DFT results

With GGA-PBEsol, we obtain for Al2In4PAs5 [No. 156] a transverse sound velocity v_t of the polycrystalline aggregate of 2.481 km s⁻¹ and a Debye temperature Θ_D from the average sound velocity of 278.6 K. With r2SCAN meta-GGA, we obtain for FeRh4La2P3 [No. 115] a transverse sound velocity v_t of the polycrystalline aggregate of 2.864 km s⁻¹ and a Debye temperature Θ_D from the average sound velocity of 371.3 K. Calculations on Pu4LaCo3 [I4/mcm] with r2SCAN meta-GGA (remark: doubtful) yield a transverse sound velocity v_t of the polycrystalline aggregate of 0.881 km s⁻¹ and a Debye temperature Θ_D from the average sound velocity of 106.7 K. Calculations on CuK2Rb3AsP [No. 166] (R-3m order with 100% unlike pairs) with PET-MAD-S 1.6 (machine-learned potential) yield a transverse sound velocity v_t of the polycrystalline aggregate of 1.702 km s⁻¹ and a Debye temperature Θ_D from the average sound velocity of 178.9 K. With r2SCAN meta-GGA, we obtain for Mg5TeSe4 [No. 71] a transverse sound velocity v_t of the polycrystalline aggregate of 3.145 km s⁻¹ and a Debye temperature Θ_D from the average sound velocity of 372.1 K. Calculations on Cd4ZnSeTe4 [Cm] with r2SCAN meta-GGA yield a transverse sound velocity v_t of the polycrystalline aggregate of 1.684 km s⁻¹ and a Debye temperature Θ_D from the average sound velocity of 176.4 K. Calculations on CoRhAs2 [Pmn21] with GGA-PBEsol yield a transverse sound velocity v_t of the polycrystalline aggregate of 2.795 km s⁻¹ and a Debye temperature Θ_D from the average sound velocity of 385.1 K. Calculations on Ru3PuB2 [No. 191] with GGA-PBEsol yield a transverse sound velocity v_t of the polycrystalline aggregate of 3.175 km s⁻¹ and a Debye temperature Θ_D from the average sound velocity of 451.6 K. With PET-OMat-S (machine-learned potential), we obtain for In2La2ZnMg [No. 63] a transverse sound velocity v_t of the polycrystalline aggregate of 1.757 km s⁻¹ and a Debye temperature Θ_D from the average sound velocity of 192.9 K. Calculations on CdCu2SiS4 [No. 40] with PET-OMat-S (machine-learned potential) yield a transverse sound velocity v_t of the polycrystalline aggregate of 1.908 km s⁻¹ and a Debye temperature Θ_D from the average sound velocity of 233.9 K. Calculations on TlKGe2H6 [No. 6] with GGA-PBEsol yield a transverse sound velocity v_t of the polycrystalline aggregate of 1.200 km s⁻¹ and a Debye temperature Θ_D from the average sound velocity of 158.8 K. With GGA-PBEsol, we obtain for Pd6AuCr [No. 123] (remark: not the ground state) a transverse sound velocity v_t of the polycrystalline aggregate of 2.160 km s⁻¹ and a Debye temperature Θ_D from the average sound velocity of 296.1 K. With r2SCAN meta-GGA, we obtain for Ir6MnTi [No. 187] a transverse sound velocity v_t of the polycrystalline aggregate of 2.830 km s⁻¹ and a Debye temperature Θ_D from the average sound velocity of 388.4 K. Calculations on Fe2Ba2OSe2F2 [No. 139] with r2SCAN meta-GGA yield a transverse sound velocity v_t of the polycrystalline aggregate of 2.493 km s⁻¹ and a Debye temperature Θ_D from the average sound velocity of 309.5 K. With r2SCAN meta-GGA, we obtain for GaMnCo2 [No. 123] (started as P4/mmm (form 1)) a transverse sound velocity v_t of the polycrystalline aggregate of 3.314 km s⁻¹ and a Debye temperature Θ_D from the average sound velocity of 482.4 K. Experiment gives GaMnCo2 (L21 full Heusler, Fm-3m) a Debye temperature of 360 K (single crystal, calorimetric, specific heat). With GGA-PBEsol, we obtain for KHSe [No. 11] a transverse sound velocity v_t of the polycrystalline aggregate of 1.492 km s⁻¹ and a Debye temperature Θ_D from the average sound velocity of 170.8 K.